According to rVV10, triclinic C31H27NO (P1) (-1.2% biaxial strain in the (100) plane) has an a-axis lattice constant of 7.194 Å, a unit-cell edge length b of 9.187 Å, a lattice parameter c of 18.03 Å, a density of 1.312 g cm⁻³, a mean nearest-neighbour (NN) spacing of 1.142 Å and a minimum first-shell distance around N of 1.474 Å. Experiment gives C31H27NO (P1) a = 7.284, b = 9.462, c = 18.426 Å (single crystal, single-crystal X-ray diffraction, on the paper's own axes). At the TASK level, tetragonal Y4HfRh5 (P4/mmm) shows a theoretical bandgap energy of 0.00 eV. According to RPA@r²SCAN, monoclinic C2H7NS (Cc) has an E_form of -0.16 eV/atom. According to hybrid DFT (HSE06), KIF (I4/mmm) has an E_form of -1.85 eV/atom. At the PET-OMat-S (machine-learned potential) level, hexagonal BaAu3Ni2 (P6/mmm) shows a lowest Γ-point phonon frequency excluding acoustic modes (imaginary reported as negative) of 64.39 cm^-1. At the DFT (PBEsol) level, monoclinic Mg2Pt4AlGa3 (C2) shows an E_form of -0.72 eV/atom. At the DFT (PBEsol) level, Mg2HfIn (P4/mmm) shows an E_form of -0.11 eV/atom. According to DFT (PBEsol), rhombohedral CrB3 (R-3m) (on the lattice of MoB3) has a bulk elastic modulus of 142 GPa. At the DFT (r2SCAN) level, pseudobrookite-type magnesium dititanate (-0.8% biaxial strain in the (010) plane) shows a maximum first-shell bond length around oxygen of 2.188 Å and a lattice strain perpendicular to the (010) planes of 0.682 %. According to DFT (PBEsol), orthorhombic Mo2RhNi5 (Amm2) has an E_form of -0.10 eV/atom. According to HSE06+D3, monoclinic C2H8N2 (P21/c) (at 3 GPa) (remark: doubtful) has a hole effective mass mh* harmonically averaged over directions of 1.047 m0. At the MACE-MPA-0 (machine-learned potential) level, tetragonal Y3CoAg2 (P4/mmm) shows a volume of 22.6 A^3/atom. At the DFT (r2SCAN) level, ZrW2NbC4 (C2/m) shows a density of 11.12 g cm⁻³, a mean nearest-neighbour (NN) spacing of 2.179 Å, an a-axis lattice constant of 10.43 Å, a unit-cell edge length b of 3.149 Å, a lattice parameter c of 5.528 Å and a lattice angle β of the conventional cell of 99.48 degrees. According to N12, Zn3P2O8 (P-1) (-2.25% uniaxial strain along [010]) has a hole effective mass mh* harmonically averaged over directions of 2.127 m0. According to hybrid DFT (HSE06), rhombohedral Cd3HgS2Se2 (R3m) has an a-axis lattice constant of 4.260 Å, a lattice parameter c of 41.79 Å, a density of 5.765 g cm⁻³, a mean nearest-neighbour (NN) spacing of 2.592 Å, a minimum first-shell distance around Cd of 2.552 Å and a maximum first-shell bond length around cadmium of 2.664 Å. At the r²SCAN+D3(BJ) level, monoclinic AsSb5 (Cm) (-2.4% biaxial strain in the (001) plane) shows a volume of 31.0 A^3/atom. At the hybrid DFT (HSE06) level, monoclinic Cs2Cu2HfSe4 (P2) (C222 order with 50% unlike pairs) shows a volume of 28.9 A^3/atom. At the optPBE-vdW level, rhombohedral Bi3InSe6 (R-3m) (R-3m order with 17% unlike pairs) (remark: doubtful: it includes the strain energy of another functional's geometry) shows an E_form of -0.41 eV/atom. At the DFT (LDA) level, hexagonal Ta2SiC (P63/mmc) (on the lattice of Zr2SiC) shows a mean density of states in a window of roughly ±0.2 eV centred on EF of 0.419 states/eV per atom. At the CAM-B3LYP level, chalcopyrite magnesium silicon arsenide (+0.75% shear strain between [100] and [001]) shows a theoretical bandgap energy of 4.47 eV. As measured, unstrained MgSiAs2 (I-42d) has a band gap of 1.83 eV. At the MACE-MPA-0 (machine-learned potential) level, Ca4Cu4TeSSe4 (P-1) shows a lowest Γ-point phonon frequency excluding acoustic modes (imaginary reported as negative) of 32.80 cm^-1. According to DFT (r2SCAN), orthorhombic Ru4NiCu3Al8 (Amm2) has a maximum first-shell bond length around ruthenium of 3.055 Å. According to DFT (PBEsol), tetragonal TaMn2Ga (P4/mmm) has a mean density of states in a window of roughly ±0.2 eV centred on EF of 0.630 states/eV per atom, an avg. Fermi velocity vF of 2.622 10⁵ m/s, a spin polarisation near the Fermi level of -64.33 % and a largest single-site spin moment (m_max) of 1.291 Bohr magnetons. According to HISS, rhombohedral Mn2V3AlS8 (R-3m) (on the lattice of Mn2Cr3AlS8) has a largest single-site spin moment (m_max) of 4.449 Bohr magnetons.